Simulation summary

Task: estimate the DFT-PBEsol result for B2NP (R3m) (uniaxially strained by +2.4% along [0001]).
Answer: lattice parameter a 2.883 angstrom, lattice constant c 14.76 angstrom, theoretical density 3.123 g/cm^3, mean NN distance 1.696 angstrom, minimum first-shell distance around B 1.598 angstrom and largest B–ligand distance in the first coordination shell 2.009 angstrom

Task: estimate the DFT-PBEsol result for HfZrMo4N6 (P312) (+0.5% biaxial strain in the (0001) plane).
Answer: average volume per atom 10.5 Å3/atom

Task: estimate the DFT-PBEsol result for Ca2Mg2OF6 (Pmmn) (+1% biaxial strain in the (001) plane).
Answer: average volume per atom 12.5 Å3/atom

Measurements on Mg2Ge (Fm-3m) find a = 6.38 Å (300 K) and a density of 3.09 g/cm³ (cubic).
Task: estimate the DFT-r2SCAN result for antifluorite Mg2Ge (Fm-3m).
Answer: lattice parameter a 6.355 angstrom, theoretical density 3.138 g/cm^3, mean NN distance 2.752 angstrom, minimum first-shell distance around Mg 2.752 angstrom and largest Mg–ligand distance in the first coordination shell 2.752 angstrom

Q: What does DFT-PBE give for Pb2FeNbO6 (P4/mmm) (-0.5% (100) biaxial strain)?
A: The average volume per atom is 13.0 Å3/atom.

Task: estimate the DFT-PBEsol result for CaZrO2Se (P4/mmm).
Answer: lowest zone-center optical phonon frequency (negative if imaginary) -226.0 cm^-1, one-third of the trace of the high-frequency dielectric tensor 6.146, static refractive index n(0) averaged over directions 2.479 and Δn (n_e − n_o) 0.040

Task: estimate the rev-vdW-DF2 result for Pb2CdAs2 (Cmc21) (+1.5% shear strain between [100] and [001]) (remark: doubtful).
Answer: m_e* 0.34 m_e

Task: estimate the GFN1-xTB (tight binding) result for zinc-blende AlP (F-43m).
Answer: average volume per atom 21.5 Å3/atom

Q: What does DFT-PBEsol give for Ge3Sn (P2_1/m)?
A: The computed E_g is 0.00 eV.

Q: What does PBE+SOC give for an isolated sheet of SnSb2Te4 (+1.6% in-plane biaxial strain)?
A: The conduction band minimum below the vacuum level is 4.65 eV.

Task: estimate the DFT-r2SCAN result for SnGeSi (P3m1) (uniaxially strained by +2.4% along [0001]).
Answer: lattice parameter a 4.154 angstrom, lattice constant c 10.49 angstrom, theoretical density 4.646 g/cm^3, mean NN distance 2.544 angstrom, minimum first-shell distance around Ge 2.493 angstrom and largest Ge–ligand distance in the first coordination shell 2.601 angstrom

Q: What does DFT-PBE give for GeCO4 (P4/nbm)?
A: The formation energy is -0.64 eV per atom.

Task: estimate the PBE+D3(BJ) result for MoSTe (R3m) (pressurized to 2 GPa) (remark: doubtful: the gap is so narrow that the bands may be inverted).
Answer: m_e* 0.54 m_e

Q: What does DFT-PBEsol give for ZrVSi2 (Pmc2_1) (remark: doubtful: it includes the strain energy of another functional's geometry)?
A: The formation energy is -0.63 eV per atom.

Task: estimate the GLLB-SC result for HfTiO4 (Pmc21).
Answer: orientationally averaged effective hole mass (harmonic average) 4.521 m_e

Task: estimate the DFT-PBEsol result for HfGe2TiO8 (C2/m) (+2% biaxial strain in the (010) plane).
Answer: average volume per atom 10.8 Å3/atom

As measured, InN (P63mc) has a band gap of 0.7 eV (photoluminescence).
Q: What does LAK give for rock-salt InN?
A: The computed min. direct gap is 1.301 eV.

Q: What does SevenNet-l3i5 (machine-learned potential) give for BaZn2Ga2 (P4/nmm)?
A: The formation energy is -0.36 eV per atom.

Task: estimate the DFT-PBEsol result for an isolated sheet of W2MoS3Se3 (uniaxial strain of +2.4% in the sheet plane, transverse to the shortest primitive vector).
Answer: strain-induced change in total energy 6.251 meV per atom and uniaxial stress (tension positive) 2.922 N/m

Q: What does RPBE give for CuBiF4 (Cmmm) (at 12 GPa)?
A: The average volume per atom is 14.4 Å3/atom.

As measured, KBiS2 (R-3m) has a band gap of 1.55 eV (powder, diffuse reflectance).
Q: What does GW (G0W0 from PBE) give for β-KBiS2?
A: The computed E_g is 2.13 eV.

Task: estimate the revTPSS result for LiFe6Ge3Si (R3m).
Answer: density of states within about 0.4 eV of the Fermi energy 0.682 states/eV per atom, spin polarisation of the electronic states near the Fermi level -30.81 % and largest local magnetic moment (spin contribution) 1.980 μ_B

Q: What does MACE-MPA-0 (machine-learned potential) give for MgCd2S2Se (P3m1) ((11-20) in-plane biaxial strain of -2.4%, no out-of-plane cell relaxation)?
A: The lowest zone-center optical phonon frequency (negative if imaginary) is 23.77 cm^-1.

Q: What does DFT-PBEsol give for Al2ScN3 (P3m1) (uniaxially strained by +3% along [1-100])?
A: The orientationally averaged effective hole mass (harmonic average) is 2.543 m_e, the strain-induced change in total energy is 7.048 meV per atom and the tension-positive uniaxial stress is 6.498 GPa.

Q: What does DFT (LDA) give for ZrTi2VSi4 (Pmmm) (remark: without LO-TO splitting)?
A: The maximum zone-center phonon frequency (no LO-TO splitting) is 416 cm^-1.

Measurements on unstrained CuSbS2 (Pnma) find a volume of 20.70 Å³/atom (diffraction).
Q: What does PET-OMat-S (machine-learned potential) give for CuSbS2 (Pnma) (+1% uniaxial strain along [001])?
A: The average volume per atom is 21.3 Å3/atom.

Q: What does MACE-MPA-0 (machine-learned potential) give for La2Cu2Ag (P4/mbm)?
A: The elastic stiffness coefficient c44 is 24.74 GPa, the Voigt-Reuss-Hill Poisson ratio ν_VRH is 0.344, the polycrystalline longitudinal sound velocity is 3.328 km/s, the transverse acoustic velocity v_T in polycrystalline form is 1.625 km/s and the Debye temperature from elastic wave velocities is 189.0 K.

Q: What does DFT-PBE give for PtPd2 (I4/mmm) (uniaxially strained by +2% along [100])?
A: The average volume per atom is 15.4 Å3/atom.

Q: What does SevenNet-l3i5 (machine-learned potential) give for La2CaSnO6 (R-3)?
A: The formation energy is -2.83 eV per atom.

Measurements on Cs2SiF6 (Fm-3m) find a refractive index of 1.391 (cubic, at 589 nm).
Task: estimate the DFT-PBE result for Cs2SiF6 (Fm-3m).
Answer: lowest zone-center optical phonon frequency (negative if imaginary) 58.97 cm^-1, one-third of the trace of the high-frequency dielectric tensor 1.967, static refractive index n(0) averaged over directions 1.402 and Δn (n_e − n_o) 0.000

When MgZn2O3 (alloy, P63mc) is measured, the band gap is 3.99 eV (film, optical transmission).
Task: estimate the HSE06@PBE result for MgZn2O3 (P3m1) (P3m1 order with 33% unlike pairs).
Answer: computed min. direct gap 2.969 eV

Q: What does DFT-PBEsol give for SnTiC2 (R-3m) (pressurized to 3 GPa)?
A: The lattice parameter a is 3.200 angstrom, the lattice constant c is 15.47 angstrom, the theoretical density is 6.922 g/cm^3, the mean NN distance is 2.227 angstrom, the minimum first-shell distance around C is 2.201 angstrom and the largest C–ligand distance in the first coordination shell is 2.307 angstrom.